PtSnS2Te2 (space group P3m1, no. 156) was studied in r²SCAN (remark: doubtful: it includes the strain energy of another functional's geometry), where its formation energy equals -0.44 eV per atom.
Rb4HCl2Br (space group P2/m, no. 10) (ε_[100] = +1%, uniaxial) was studied in PBEsol+D3(BJ), where its strain energy equals 0.100 meV/atom and its σ_uniaxial (tensile > 0) equals 0.150 GPa.
MgAgSe2O6 (space group C2/m, no. 12) (ε_[100] = +1.2%, uniaxial) was studied in r2SCAN-L, where its DOS within ~0.2 eV of E_F equals 0.259 states/eV per atom, its strain energy equals -0.003 meV/atom and its σ_uniaxial (tensile > 0) equals 0.360 GPa.
NaLiS (space group F-43m, no. 216) was studied in r²SCAN (remark: doubtful), where its direction-averaged hole mass m_h (harmonic mean) equals 0.965 mₑ.
Li3TaO4 (space group C2/m, no. 12) was studied in HSE, where its formation energy equals -2.52 eV per atom.
Within r²SCAN, Ag2CuPSe4 (space group I-4, no. 82) is found to have a lattice parameter a of 5.938 angstrom, a c of 10.58 angstrom, a theoretical density of 5.573 g/cm³, a mean nearest-neighbor separation of 2.373 angstrom and a mean interatomic distance between silver and its 4 nearest neighbouring atoms of 2.663 angstrom.
Within r²SCAN, BaMgCu2 (space group R-3m) (on the lattice of BaMgAu2) is found to have a mean nearest-neighbor separation of 2.838 angstrom and a ⟨d_NN⟩ (Cu site, 10-fold coordination) of 3.079 angstrom.
Within HSE, SrRhSi3 (space group I4mm) is found to have a formation energy of -0.65 eV per atom.
Within r2SCAN+rVV10, CoPb2I6 (space group C2/m, no. 12) (remark: without LO-TO splitting) is found to have a highest Γ-point phonon frequency of 150 cm⁻¹.
In3Al2As5 (space group R3m, no. 160) (under uniaxial strain of +4.5% in the [0001] direction, other dimensions fixed) was studied in r²SCAN, where its lowest zone-centre optic mode frequency (negative when imaginary) equals 36.33 cm⁻¹.
Hf4GaP (space group I422, no. 97) was studied in v2-sregTM, where its DOS within ~0.2 eV of E_F equals 0.386 states/eV per atom.
Within HSE, L10 PtPd is found to have a DOS within ~0.4 eV of E_F of 0.911 states/eV per atom and a highest phonon frequency at q = 0 for the cell used in the calculation of 209.3 cm⁻¹.
In experiments on BaF2 (Fm-3m), the volume is 19.86 Å³/atom (diffraction). cubic BaF2 was studied in PET-MAD-S 1.6+D3(BJ) (machine-learned potential), where its V/N equals 19.6 Å³ per atom.
Within SG4, NiAl3 (space group Pmmm) is found to have a DOS within ~0.2 eV of E_F of 0.416 states/eV per atom, a Drude plasma energy ħω_p averaged over directions of 7.786 eV and a direction-averaged ρλ of 7.649 10⁻¹⁶ Ω m².
Within PET-OMAD-S (machine-learned potential), SrAlSiP3 (space group P21, no. 4) is found to have an incompressibility of 65 GPa.
Within PET-OMat-S (machine-learned potential), Al2AsP (space group P-4m2) is found to have a V/N of 22.2 Å³ per atom.